First-principles data

Crystal	Symmetry	Case	Method	Result	experimental value
NbMoS3Se	P3m1	+0.75% uniaxial strain along [11-20]	r²SCAN+D3(BJ)	lattice parameter a 3.286 angstrom; c lattice constant 12.35 angstrom; ρ 5.208 g cm⁻³; mean nearest-neighbour (NN) spacing 2.455 angstrom; minimum distance from Se to its nearest neighbors 2.527 angstrom; longest center-to-vertex distance in the Se coordination polyhedron 2.534 angstrom	-
Cd2HgS2Te	Imm2	(010) biaxial strain, ε = +1.5%	HSE06	lattice parameter a 4.399 angstrom; lattice parameter b 12.80 angstrom; c lattice constant 6.182 angstrom; ρ 5.886 g cm⁻³; mean nearest-neighbour (NN) spacing 2.611 angstrom; minimum distance from Hg to its nearest neighbors 2.591 angstrom	-
Ti3ZnIn2	P4/mmm	-	r²SCAN	lattice parameter a 2.948 angstrom; c lattice constant 12.22 angstrom; ρ 6.860 g cm⁻³; mean nearest-neighbour (NN) spacing 2.846 angstrom; average distance between Ti and its 12 nearest neighbours 2.927 angstrom	-
Al3PSb2	I-4m2	(001) biaxial strain, ε = -4.5%	r²SCAN	lattice parameter a 4.014 angstrom; c lattice constant 18.56 angstrom; ρ 3.947 g cm⁻³; mean nearest-neighbour (NN) spacing 2.503 angstrom; minimum distance from Al to its nearest neighbors 2.405 angstrom; longest center-to-vertex distance in the Al coordination polyhedron 2.606 angstrom	-
RbIF	I4/mmm	-	HSE06	lattice parameter a 4.228 angstrom; c lattice constant 21.00 angstrom; ρ 4.094 g cm⁻³; mean nearest-neighbour (NN) spacing 2.667 angstrom; average distance between I and its 2 nearest neighbours 2.673 angstrom	-
BaCaPCl	R3m	-	r²SCAN	lattice parameter a 4.417 angstrom; c lattice constant 21.59 angstrom; ρ 3.329 g cm⁻³; mean nearest-neighbour (NN) spacing 3.017 angstrom	-
Na2CdGeSe4	I-42m	-	GGA-PBEsol	lattice parameter a 7.516 angstrom; c lattice constant 6.670 angstrom; ρ 4.821 g cm⁻³; mean nearest-neighbour (NN) spacing 2.604 angstrom; average distance between Se and its 2 nearest neighbours 2.530 angstrom	-
LiBiS2	R-3m	(0001) biaxial strain, ε = +0.75%	r²SCAN	lattice parameter a 3.987 angstrom; c lattice constant 18.82 angstrom; ρ 5.383 g cm⁻³; mean nearest-neighbour (NN) spacing 2.765 angstrom; minimum distance from S to its nearest neighbors 2.743 angstrom; longest center-to-vertex distance in the S coordination polyhedron 2.830 angstrom	-
Cd2Sn2P3Sb	C2	-	r²SCAN	lattice parameter a 13.33 angstrom; lattice parameter b 6.060 angstrom; c lattice constant 6.122 angstrom; ρ 5.087 g cm⁻³; mean nearest-neighbour (NN) spacing 2.577 angstrom; lattice angle β of the conventional cell 116.6 deg	-
BeZnTe2	R3m	(0001) biaxial strain, ε = +4.5%	r²SCAN	lattice parameter a 4.353 angstrom; c lattice constant 20.03 angstrom; ρ 4.995 g cm⁻³; mean nearest-neighbour (NN) spacing 2.532 angstrom; minimum distance from Te to its nearest neighbors 2.437 angstrom; longest center-to-vertex distance in the Te coordination polyhedron 2.664 angstrom	-
HgZnTe2	R3m	-	r²SCAN	lattice parameter a 4.479 angstrom; c lattice constant 44.13 angstrom; ρ 6.771 g cm⁻³; mean nearest-neighbour (NN) spacing 2.715 angstrom	-
NbMoSeTe3	P3m1	(0001) biaxial strain, ε = +1.5%	r²SCAN+rVV10	lattice parameter a 3.616 angstrom; c lattice constant 13.75 angstrom; ρ 6.940 g cm⁻³; mean nearest-neighbour (NN) spacing 2.708 angstrom; minimum distance from Nb to its nearest neighbors 2.614 angstrom; longest center-to-vertex distance in the Nb coordination polyhedron 2.819 angstrom	-
ThCdNAs	R-3m	-	HSE06	lattice parameter a 4.185 angstrom; c lattice constant 32.94 angstrom; ρ 8.641 g cm⁻³; mean nearest-neighbour (NN) spacing 2.445 angstrom; minimum distance from Th to its nearest neighbors 2.279 angstrom; longest center-to-vertex distance in the Th coordination polyhedron 2.473 angstrom	-
S	Cmme	at 2 GPa	HSE06+D3	lattice parameter a 3.792 angstrom; lattice parameter b 9.437 angstrom; c lattice constant 4.962 angstrom; ρ 2.399 g cm⁻³; mean nearest-neighbour (NN) spacing 1.857 angstrom; minimum distance from S to its nearest neighbors 1.857 angstrom	S (octahedral (orthorhombic), Fddd) at ambient pressure: density 2.07 g/cm³ (273 K)
Cs3TaO2S2	Imm2	at 1.5 GPa	r²SCAN	lattice parameter a 6.700 angstrom; lattice parameter b 10.53 angstrom; c lattice constant 7.108 angstrom; ρ 4.474 g cm⁻³; mean nearest-neighbour (NN) spacing 2.420 angstrom; minimum distance from O to its nearest neighbors 1.804 angstrom	-
V2MoO8	Cmm2	-	r²SCAN	lattice parameter a 3.641 angstrom; lattice parameter b 19.15 angstrom; ρ 3.745 g cm⁻³; mean nearest-neighbour (NN) spacing 1.719 angstrom	a = 3.62, b = 19.4, c = 4.13 Å (diffraction, on the paper's own axes)